Computed values

r²SCAN+D3 gives BaHgSe2 (space group No. 26) a lattice constant a of 4.374 Å, a b-axis length of 14.931 Å and a cell parameter along the c axis of 7.622 Å. As measured, it has a = 4.358, b = 14.881, c = 7.59 Å (153 K, diffraction, on the paper's own axes).
PBE predicts that Dy4GaSbS9 (space group No. 41) has a lattice constant a of 13.537 Å, a b-axis length of 13.873 Å and a cell parameter along the c axis of 14.194 Å. In experiments on it, a = 13.476, b = 13.81, c = 14.011 Å (293 K, diffraction, on the paper's own axes).
AM05 gives Sm4GaSbS9 (space group No. 41) a lattice constant a of 13.562 Å, a b-axis length of 13.863 Å and a cell parameter along the c axis of 14.220 Å. When Sm4GaSbS9 (Aea2) is measured, a = 13.64, b = 13.983, c = 14.166 Å (293 K, diffraction, on the paper's own axes).
vdW-DF-cx gives cubic cadmium(II) selenide (space group No. 216) a lattice constant a of 6.105 Å. Experimentally, it has a = 6.05 Å (β (cubic)).
revPBE+D3 predicts that CdI2-type TiCl2 (space group P-3m1) has a lattice constant a of 3.332 Å and a cell parameter along the c axis of 6.008 Å. When TiCl2 (P-3m1) is measured, a = 3.561, c = 5.875 Å.
MS2 gives strontium lithium aluminum nitride (space group No. 2) a lattice constant a of 5.824 Å, a b-axis length of 7.455 Å, a cell parameter along the c axis of 9.900 Å, a unit cell angle ∠(b, c) of 83.55 deg, a β angle of 76.80 deg and an angle between the a and b axes of 79.57 deg.
PBEsol predicts that CsCl-type LaAg (space group Pm-3m) has a lattice constant a of 3.752 Å. Measurements on it find a = 3.815 Å (295 K).
B3LYP predicts that EuF2 (space group Fm-3m) has a lattice constant a of 5.899 Å. In the lab, it shows a = 5.82 Å (powder).
vdW-DF-cx predicts that sodium bromate (space group No. 198) has a lattice constant a of 6.722 Å. Measurements on it find a = 6.72 Å (G0_1 (NaClO3 type), diffraction).
r²SCAN+rVV10 predicts that ScAu (space group Pm-3m) has a lattice constant a of 3.370 Å. Experimentally, ScAu (Pm-3m) has a = 3.37 Å (CsCl type, 298 K).
SCAN gives CrB-type HfPt a lattice constant a of 3.380 Å, a b-axis length of 10.201 Å and a cell parameter along the c axis of 4.216 Å.
vdW-DF2 gives triclinic thallium antimony disulfide (remark: it relaxed far from the starting structure) a lattice constant a of 6.448 Å, a b-axis length of 7.250 Å, a cell parameter along the c axis of 12.414 Å, a unit cell angle ∠(b, c) of 106.79 deg, a β angle of 95.44 deg and an angle between the a and b axes of 109.42 deg. Experiment gives TlSbS2 (P-1) a = 6.123, b = 6.293, c = 11.838 Å (on the paper's own axes).
r2SCAN gives BaSm2Ti4O12 (space group Pm) a lattice constant a of 12.182 Å, a b-axis length of 7.621 Å, a cell parameter along the c axis of 22.492 Å and a β angle of 90.38 deg.
r²SCAN+D4 gives chalcopyrite cadmium tin diarsenide a lattice constant a of 6.120 Å and a cell parameter along the c axis of 11.978 Å. In experiments on it, a = 6.092 Å (chalcopyrite, X-ray diffraction).
optB86b-vdW predicts that rhombohedral titanous fluoride has a lattice constant a of 5.437 Å and a cell parameter along the c axis of 13.620 Å. Experimentally, it has a = 5.44, c = 13.61 Å (VF3 type).
r²SCAN+rVV10 gives Zn2MoO4(SeO3) (space group No. 4) a lattice constant a of 5.142 Å, a b-axis length of 8.162 Å, a cell parameter along the c axis of 7.146 Å and a β angle of 98.09 deg.
BLYP predicts that BaGd2ZnO5 (space group No. 62) has a lattice constant a of 12.709 Å, a b-axis length of 5.874 Å and a cell parameter along the c axis of 7.323 Å. Measurements on it find a = 12.497, b = 5.776, c = 7.16 Å (diffraction, on the paper's own axes).
r²SCAN0 gives Cu2SnS3 (space group Cc) a lattice constant a of 6.645 Å, a b-axis length of 11.526 Å, a cell parameter along the c axis of 6.659 Å and a β angle of 109.42 deg. When it is measured, a = 6.653, b = 11.537, c = 6.665 Å (single crystal, single-crystal X-ray diffraction, on the paper's own axes).
optB88-vdW predicts that EuMnO3 (space group Pnma) has a lattice constant a of 5.424 Å, a b-axis length of 7.660 Å and a cell parameter along the c axis of 5.407 Å. Measurements on it find a = 5.866, b = 7.448, c = 5.34 Å (diffraction, on the paper's own axes).
HSEsol predicts that Th3P4-type Nd3Te4 has a lattice constant a of 9.399 Å. Experimentally, it has a = 9.43 Å (Th3P4 type).
revPBE predicts that NaCl-type ytterbium(II) telluride has a lattice constant a of 6.383 Å. In experiments on it, a = 6.34 Å (NaCl type).
r²SCANh gives lithium aluminium oxide (space group No. 92) a lattice constant a of 5.147 Å and a cell parameter along the c axis of 6.226 Å. As measured, LiAlO2 (P41212) has a = 5.169, c = 6.267 Å (γ).
r²SCANh predicts that cubic silicon hexaboride has a lattice constant a of 4.122 Å. In experiments on it, a = 4.13 Å (diffraction).
r²SCANh predicts that zinc-blende BeS (space group F-43m) has a lattice constant a of 4.867 Å. Experimentally, BeS (F-43m) has a = 4.862 Å (zinc blende).